Formula	Space group	Case	experimental value	Theory	Remark	Result
NiSnO3	R-3	-0.75% axial strain in the [11-20] direction	-	rigid-ion Morse (force field)	-	atomic volume 11.2 A^3/atom
Ta3Cu2	I4/mmm	P = 4 GPa	-	GGA-PBEsol	-	lowest zone-centre optic mode frequency (negative when imaginary) 102.5 cm⁻¹
Ni2In2Ge	P-3m1	-	-	GGA-PBEsol	-	ρλ perpendicular to the c-axis 12.70 10⁻¹⁶ Ω m²; c-axis resistivity scaling figure of merit (ρ0λ) 30.50 10⁻¹⁶ Ω m²; ν (Hill average) 0.326; polycrystalline longitudinal sound velocity 4.542 km s⁻¹; polycrystalline transverse sound velocity 2.309 km s⁻¹; Debye temperature from elastic constants 305.3 K
SrMg3Ge2	Pn-3m	-	-	GGA-PBEsol	doubtful: the gap is so narrow that the bands may be crossed or inverted	calculated band gap Eg 0.06 eV
ScTl2InCl6	R3	-3% axial strain in the [1-100] direction	-	MACE-MPA-0 (machine-learned potential)	-	atomic volume 33.9 A^3/atom
Mg3Pd6Ag2Au	C2/m	biaxial ε∥ = +0.8%, (001) plane	-	SevenNet-l3i5 (machine-learned potential)	-	energy relative to the unstrained structure 1.364 meV atom⁻¹; average in-plane stress (σxx + σyy)/2 (tensile > 0) 1.645 GPa
alpha-LiMgP	-	-	band gap = 2.43 eV (optical)	HSE	-	calculated band gap Eg 2.17 eV
Pt3Rh	Pm-3m	at 2 GPa	-	HSE12s+SOC	doubtful	average Fermi velocity 3.125 10⁵ m/s
Sr2TiRuO6	I4/m	P = 10 GPa	-	GGA-PBEsol	-	atomic volume 11.3 A^3/atom
SrSe3	P-421m	-	-	GGA-PBEsol	doubtful	static dielectric constant ε0 20.8
GaIn4As5	Cm	-	In0.8Ga0.2As (alloy, F-43m): highest zone-centre phonon = 250 cm⁻¹ (far-infrared reflectivity)	r²SCAN	without LO-TO splitting	highest phonon wavenumber at q = 0 (without LO–TO splitting) 244 cm⁻¹
Ca2V2O7	C2/m	-	Ca2V2O7 (P-1): formation enthalpy = -3083 kJ/mol (298 K, Kubaschewski's thermochemical tables)	GGA-PBEsol	-	ΔHf -2.84 eV atom⁻¹